DyYTi4Co4 (Cmmm)
functional: MACE-MPA-0 (machine-learned potential)
transverse speed of sound in a polycrystal: 2.670 km/s
elastic Debye temperature: 345.8 K

tetragonal CuRb4KO2Se (P4/mmm, No. 123)
functional: PBEsol+U
mean electron effective mass: 0.45 electron masses

Mg4SiGe (R-3m)
functional: LAK
calculated smallest direct gap: 1.554 eV

Cs2SeS2 (Cmc21)
functional: DD-r2SCANH
calculated band gap: 3.09 eV

MoPt2-type Pt2V, -0.75% biaxial strain parallel to (010)
functional: SG4
calculated band gap: 0.00 eV

HfTe2 (P63mc)
functional: optB88-vdW
volume: 32.3 Å³ per atom

orthorhombic ZrMg2O4 (Pbam, No. 55)
functional: vdW-DF-cx
remark: doubtful: it includes the strain energy of another functional's geometry
formation energy: -3.11 eV per atom

fergusonite NbLuO4, +0.8% uniaxial strain parallel to [100]
functional: DD-r2SCANH
calculated smallest direct gap: 6.135 eV

rhombohedral ordered Mg0.2Hg0.6Zn0.2S (R3m, No. 160)
functional: HSE
formation energy: -0.64 eV per atom

tetragonal NbLaBa2O6 (I4/m, No. 87)
functional: MN12-SX
calculated smallest direct gap: 4.883 eV

orthorhombic Zn3PbSeTe3 (Pmm2, No. 25)
functional: HSE
calculated smallest direct gap: 2.185 eV
hole mass (harmonic mean over directions): 0.581 m_e

AlB2-type YB2 (P6/mmm)
functional: HSE12s
volume: 12.0 Å³ per atom
experimental value: volume = 12.12 Å³/atom (diffraction)

rhombohedral ordered Sn0.125Si0.875 (R3, No. 146)
functional: DFT-LDA
volume: 19.0 Å³ per atom

geikielite (TiMgO3) (R-3, No. 148), -1.2% uniaxial strain parallel to [1-100]
functional: r²SCAN
lattice constant a: 5.014 Å
lattice constant c: 13.91 Å
density: 3.920 g/cm³
mean distance to the nearest neighbour: 1.895 Å
shortest distance from O to its first shell of neighbours: 1.857 Å
longest distance from O to its first shell of neighbours: 2.158 Å
experimental value: unstrained TiMgO3 (R-3): density = 4 g/cm³; unstrained TiMgO3 (geikielite, R-3): a = 5.054, c = 13.905 Å (powder, 298 K, after cooling from 890 C, X-ray diffraction)

hexagonal InRh3 (P63/mmc, No. 194)
functional: GGA-PBEsol
formation energy: -0.14 eV per atom

trigonal Ag2SrSe2 (P-3m1, No. 164)
functional: PET-OMat-S (machine-learned potential)
lowest optical phonon at the zone centre (negative if imaginary): 44.49 cm⁻¹

rhombohedral Zr3S2Se4 (R3, No. 146)
functional: rVV10
mean electron effective mass: 0.56 electron masses

rhombohedral GaAl3InCuSe8 (R3m, No. 160)
functional: TASK
calculated band gap: 0.59 eV

Sc5InN6 (P2/m)
functional: MACE-MPA-0 (machine-learned potential)
lowest optical phonon at the zone centre (negative if imaginary): 121.5 cm⁻¹

Al3BN2P2 (P-4m2), +2.4% biaxial strain in the (001) plane, other dimensions held
functional: optB88-vdW
energy relative to the unstrained cell: 14.87 meV/atom
mean in-plane stress, positive in tension: 7.335 GPa

tetragonal BaNaSeF (P4/nmm, No. 129)
functional: r2SCAN+D3(BJ)-ATM
static dielectric constant: 10.0

monoclinic RhCoTa (C2/m, No. 12)
functional: HSE
elastic Debye temperature: 389.8 K

Mg2AsP7 (P1), +2% biaxial strain in the (001) plane, other dimensions held
functional: HSE
calculated smallest direct gap: 1.344 eV
energy relative to the unstrained cell: 6.579 meV/atom
mean in-plane stress, positive in tension: 2.511 GPa

tetragonal GaAgTi (P4/nmm, No. 129)
functional: HSE
formation energy: -0.18 eV per atom